vacancy-ordered double perovskite cesium chloroplatinate by GW (G0W0@PBE) => calculated energy band gap 4.37 eV [experimental value: optical gap = 2.16 eV (powder)]
SnMoSe4 (P-6m2, No. 187), +2.25% equibiaxial strain in (0001) by LDA => calculated energy band gap 0.00 eV
Co3ZnF8 (P2/m, No. 10), uniaxially strained by +3% along [010] by GGA-PBE => calculated energy band gap 0.50 eV
ordered Zr0.5Ti0.5Ge (Pmmn, No. 59), at p = 9 GPa by GGA-PBEsol => calculated energy band gap 0.00 eV